| Crystal | Space group | Functional | Volume [Å³/atom] | experiment |
|---|---|---|---|---|
| beta-Si₃N₄ | - | r²SCAN | 10 | volume 10.40 Å³/atom (295 K, diffraction) |
| Ti-Pb compound Ti₃Pb | P6₃/mmc | RPBE | 19 | - |
| In2AlPAs2 | Imm2 | rev-vdW-DF2 | 26 | - |
| AuSbSSe | Amm2 | GGA-PBE | 23 | - |